Simulation summary

With r²SCAN, we obtain for the orthorhombic Ta2NiRhB2 (120) surface in Pmn21 (nonmagnetic calculation) a surface energy of 2.71 J/m². With r²SCAN, we obtain for hexagonal HoZnPO in P63mc a formation energy of -2.10 eV per atom. Calculations on InGa2O4F in R3m with r2SCAN+rVV10 yield a volume of 12.2 Å³ per atom. Calculations on orthorhombic Ce2Si3 in Imm2 with r²SCAN yield a density of 5.10 g/cm³, an energy above competing phases of 67 meV/atom, a cohesive energy of 5.05 eV/atom and a states at Fermi level of 0.63 per eV per atom. Calculations on rhombohedral LiAlZr6I12 in R-3 with HSE yield a calculated band gap of 0.46 eV. With HSE, we obtain for monoclinic Li3BiZn2O6 in C2/m a formation energy of -1.51 eV per atom. Calculations on orthorhombic NaCaCuSi in Pmmn with r²SCAN yield a formation energy of -0.14 eV per atom. Calculations on orthorhombic Ba2TaP3 in Cmcm with HSE yield a calculated band gap of 0.30 eV. With RPBE, we obtain for the rhombohedral K2PtAu3 (10-11) surface in R-3m (remark: on (10−11), next to Au, K and Pt) a barrier to splitting gaseous O2 in RPBE of 0.02 eV, a barrier to splitting adsorbed O2 in RPBE of 0.72 eV, a transition-state energy for splitting O2 in RPBE of 0.02 eV and an energy of O2's fragments side by side in RPBE of -0.64 eV. When KBiS2 (R-3m) is measured, the volume is 27.18 Å³/atom (293 K, diffraction). Calculations on monoclinic potassium bismuth sulfide in C2/m with r²SCAN yield a volume of 26.7 Å³ per atom. With r2SCAN+rVV10, we obtain for Sc2Ni2SnTe in I-42d a density of 6.73 g/cm³, an energy above competing phases of -43 meV/atom and a cohesive energy of 4.93 eV/atom. With r²SCAN, we obtain for Ti3Au2Al4 in I4/mmm a volume of 16.2 Å³ per atom.